First-principles data

1. As2SSe2 (space group R-3m): rVV10 bulk modulus B 43 GPa
2. AlBP₂ (space group Pmn2₁), uniaxial [100] strain of +0.75%: DFT (r2SCAN) unit cell dimension a 3.496 Å, b-axis lattice constant 6.305 Å, cell length c 5.732 Å, crystallographic density Dx 2.621 g/cm^3, mean nearest-neighbour (NN) spacing 2.076 Å, min. B–1NN distance 1.974 Å
3. AuLa₂ (space group Immm): WC density of states N(E) averaged over approximately EF ± 0.4 eV 1.546 states/eV per atom
4. copper scandium oxide (space group C2/m): rigid-ion Morse (force field) volume 13 Å³ per atom [experiment: CuScO2 (P63/mmc): volume 12.78 Å³/atom (11 K, diffraction)]
5. Sn3Ge3Se2S2Te2 (space group Cm): DFT (r2SCAN) volume 27 Å³ per atom
6. AlLuSi₂ (space group P3̄m1): DFT (r2SCAN) E_form -0.4 eV atom⁻¹
7. AlHfNiRu (space group F4̄3m): WC density of states N(E) averaged over approximately EF ± 0.2 eV 0.637 states/eV per atom, mean Fermi velocity ⟨vF⟩ 4.094 10⁵ m/s
8. Al₄Se₂SiSn (space group I4̄): r2SCAN-L E_form -0.3 eV atom⁻¹
9. InLi₂SScSe₄Zn (space group Cm): hybrid DFT (HSE06) (remark: doubtful: it includes the strain energy of another functional's geometry) mixing energy relative to Li₂ZnIn₂Se₄S and Li₂ZnSc₂Se₄S in the Cm structure -8.166 meV per atom
10. weberite-type La₃O₇Ta: r2SCAN+SOC volume 15 Å³ per atom
11. strontium aluminate (space group Pnma): r2SCAN+D3(BJ) effective mass of electrons 0.66 m_0
12. Ge₂HfO₈Ti (space group Pmmm): GW (G₀W₀@PBEsol) calculated direct band gap 3.055 eV